Computed values

compound	space group	theory	remark	highest phonon wavenumber at q = 0 (without LO–TO splitting) [cm-1]	measured
tetragonal spinel lithium zinc niobate	P4_322	DFT-r2SCAN	without LO-TO splitting	810	highest zone-centre phonon 816.1 cm⁻¹ (powder, Raman at room temperature)
RbHoSe2	R-3m	r2SCAN+rVV10	without LO-TO splitting	177	-
Co4Ni	I4/m	DFT-r2SCAN	without LO-TO splitting	260	-
Cu2HfS4Zn	I-42m	DFT-r2SCAN	without LO-TO splitting	373	-